First-principles data

According to MACE-MPA-0 (machine-learned potential), NiAs-type scandium monotelluride (remark: without LO-TO splitting) has a top optical phonon of 181 cm⁻¹. At the EAM (force field) level, γ-TiAl (P4/mmm) (at 8 GPa) (remark: without LO-TO splitting) shows a top optical phonon of 463 cm⁻¹. At the PBEsol level, SiSn (P63mc) (remark: without LO-TO splitting) shows a top optical phonon of 344 cm⁻¹. At the PET-OMAD-S (machine-learned potential) level, rocksalt scandium monosulphide (Fm-3m) (at 7.5 GPa) (remark: without LO-TO splitting) shows a top optical phonon of 372 cm⁻¹. At the PET-OMAD-S (machine-learned potential) level, scheelite-type CaMoO4 (I41/a) (remark: without LO-TO splitting) shows a top optical phonon of 862 cm⁻¹. In experiments on CaMoO4 (I41/a), the highest zone-centre phonon is 877 cm⁻¹ (Raman spectroscopy). According to PET-MAD-S 1.6+D3(BJ) (machine-learned potential), ZnGeN2 (R-3m) (-3.6% biaxial strain in the (0001) plane, other dimensions held) (remark: without LO-TO splitting) has a top optical phonon of 744 cm⁻¹. Experimentally, unstrained ZnGeN2 (Pna21) has a highest zone-centre phonon of 785.9 cm⁻¹ (single crystal, polarized micro-Raman). At the PBEsol level, calcite lutetium orthoborate (remark: without LO-TO splitting) shows a top optical phonon of 1230 cm⁻¹. At the PBEsol level, PbPtSeTe (R3m) (remark: without LO-TO splitting) shows a top optical phonon of 181 cm⁻¹.